triclinic Bi₂Sb₄Se₄Te₅ (#1), neutral Se_Sb center (site 2 of 4), 30-atom cell by DFT (LDA) → calculated largest gap near E_F 0.254 eV, calculated E_LUMO − E_HOMO 0.000 eV
monoclinic YTiSi₂O₇ (#5), H_O center (site 2 of 4), 7.14% H by DFT-HSE06 → calculated largest gap near E_F 2.456 eV, calculated E_LUMO − E_HOMO 1.387 eV, M_tot per cell 3 μ_B, highest spin moment of any atom 1.306 μ_B
hexagonal LiO (#194), Re_Li center (site 1 of 2), 1 in 16 by DFT-HSE06 → calculated largest gap near E_F 2.525 eV, calculated E_LUMO − E_HOMO 2.276 eV [measured: undoped LiO (P63/mmc): optical gap = 3.0 eV (powder, 295 K, UV/Vis diffuse reflectance)]
triclinic RbICl (#2), Cs_Rb center, 1 in 10 by BEEF-vdW → calculated largest gap near E_F 2.080 eV, calculated E_LUMO − E_HOMO 2.080 eV
Cs2BaCd2Se4 (C2/m), Cl substituting for Se (3-fold site), 1 in 12 by DFT-PBEsol (remark: doubtful: the moment doesn't fit the electron count, so bands are partly filled on this k-mesh) → calculated largest gap near E_F 0.718 eV, calculated E_LUMO − E_HOMO 0.000 eV
rhombohedral ZnIn₂SnO₆ (#146), Bi_Sn center, 1 in 7 by DFT (LDA) (remark: doubtful: the moment doesn't fit the electron count, so bands are partly filled on this k-mesh) → calculated largest gap near E_F 0.657 eV, calculated E_LUMO − E_HOMO 0.000 eV
triclinic Tl₂GeSe₃ (#2), As_Se center (site 2 of 3), 1 in 18 by DFT-PBEsol → calculated largest gap near E_F 0.585 eV, calculated E_LUMO − E_HOMO 0.000 eV [measured: undoped Tl2GeSe3 (triclinic, P-1): band gap = 1.7 eV]
monoclinic Al₃PSb₂ (#6), Te_Sb center (site 4 of 4), 1 in 16 by DFT-HSE06 → calculated largest gap near E_F 1.232 eV, calculated E_LUMO − E_HOMO 0.000 eV